Computed values

According to DFT (PBEsol), Li$_{2}$MnO$_{2}$F(010) in Cc, #9 (8.7 Å film) has an ionization energy of 3.99 eV. According to DFT (LDA), the (001) surface of SnS2 in Fd-3m (10.5 Å film) has an ionization energy of 6.15 eV. In experiments on SnS2 (2H polytype, hexagonal layered, P-3m1), the ionisation energy is 6.44 eV (single crystal, (001) face, 300 K, XPS valence band and secondary electron cut-off). At the DFT (PBEsol) level, the (11-20) surface of CsInO2 in P63/mmc (5.1 Å film) shows an ionization energy of 3.78 eV. According to hybrid DFT (HSE06), InGaAlAs$_{3}$(11-20) in P3m1, #156 (6.3 Å film) has an ionization energy of 5.53 eV.